Computed values

formula & space group & functional & result & expt. \\
\hline
Sr6CoRuSi & P-1 & r²SCAN & ΔEf -0.04 eV atom⁻¹ & - \\
CuAlO(AsO4) & Pnma, no. 62 & r2SCAN+U & atomic volume 11.0 Å³ per atom & CuAlO(AsO4) (P21/c): volume = 12.97 Å³/atom (diffraction) \\
BaY2Mg2C3 & P-1, no. 2 & r²SCAN & atomic volume 23.1 Å³ per atom & - \\
GeV3OS4 & P2/m, no. 10 & r2SCAN+rVV10 & ΔEf -1.25 eV atom⁻¹ & - \\
2H-NbTe2 & P63/mmc & r2SCAN+rVV10 & density 7.02 g/cc; decomposition energy (negative if stable) -48 meV atom⁻¹; E_coh 4.47 eV atom⁻¹; density of states at the Fermi level 0.47 per eV per atom & NbTe2 (C2/m): density = 7.62 g/cm³ \\
ScAlP & Cmcm & a learned potential, on a structure that the potential relaxed and DFT didn't & volume of the MLFF-optimized structure without DFT optimization 16.34 Å³ per atom; MLIP formation energy (MLIP-relaxed structure, no DFT relaxation) -0.860 eV atom⁻¹; MLIP energy above competing phases (MLIP-relaxed structure, no DFT relaxation) 238 meV atom⁻¹ & - \\
MgSb2SiTe6 & R-3, no. 148 & r2SCAN+rVV10 & magnetization M 0.00 μ_B/atom & - \\
PtHg2 & P4/mmm, no. 123 & r²SCAN & magnetization M 0.00 μ_B/atom & - \\
SrMgGe2 & Pnma & r²SCAN & magnetization M 0.00 μ_B/atom & - \\
BeNiCr2O5 & Pbam, no. 55 & r²SCAN & atomic volume 9.4 Å³ per atom & - \\
CuAuSeO4 & Imma, no. 74 & r2SCAN+rVV10 & largest atom-resolved magnetic moment 0.53 μ_B; saturation magnetisation μ_0M_s 0.00 T; magnitude of the spin polarization at the Fermi level 0.00 %; energy advantage of parallel spin alignment over the best alternative arrangement -56 meV per magnetic atom & - \\
K2CuMn2(SH)S3 & Aem2, no. 39 & r²SCAN & density 3.06 g/cc; decomposition energy (negative if stable) 40 meV atom⁻¹; E_coh 3.60 eV atom⁻¹ & - \\
Sr2GaRuO6 & Pm-3m, no. 221 & HSE06 & calculated minimum direct energy gap 1.95 eV; density 6.19 g/cc; decomposition energy (negative if stable) 40 meV atom⁻¹ & - \\
TiW7(111) surface & P4/mmm, no. 123 & r²SCAN & work function φ 4.15 eV & - \\
Zr6Pb3C2O(0001) surface & P63/mcm, no. 193 & r²SCAN & surface energy 1.41 J m⁻² & - \\
Cs4(CN)I3(11-20) surface & R3m, no. 160 & r²SCAN & surface energy 0.16 J m⁻² & - \\